compound; symmetry; system; functional; plasma energy of the free electrons [eV]; lab value
tetragonal intermetallic BaAl₃Sn; I4mm, no. 107; wavelength: 633, thickness: 10; PBEsol, from the optical spectrum; 4.34; -
trigonal SbTe₂; P3̄m1, no. 164; -; r²SCAN+rVV10, from the optical spectrum; 5.02; -
orthorhombic intermetallic BaCaPt; Pnma, no. 62; wavelength: 633, thickness: 10; r²SCAN, from the optical spectrum; 2.22; -
orthorhombic PtGe₂ (platinum germanide); Pnnm, no. 58; -; r²SCAN, from the optical spectrum; 4.35; -
ZrNiAl; P-62m; wavelength: 633, thickness: 10; r²SCAN, from the optical spectrum; 2.92; -
Li2ScBi; Fm-3m; wavelength: 300, thickness: 10; PBEsol, from the optical spectrum; 5.11; -
Cs2MoAs2; R-3; -; r²SCAN, from the optical spectrum; 1.43; -
C15 LuRh2; Fd-3m; -; r²SCAN, from the optical spectrum; 3.84; -
monoclinic Ba₃N₄ (barium nitride); C2, no. 5; -; r²SCAN+rVV10, from the optical spectrum; 3.66; -
1T-IrTe₂; -; -; r²SCAN+rVV10, from the optical spectrum; 5.02; plasma energy = 4.84 eV (single crystal, in the basal plane, 300 K, reflectance)
hexagonal intermetallic MgCuGa; P6₃/mmc, no. 194; wavelength: 250, thickness: 10; PBEsol, from the optical spectrum; 7.72; -
Sr3Cd2; P4/mbm; -; r²SCAN, from the optical spectrum; 3.18; -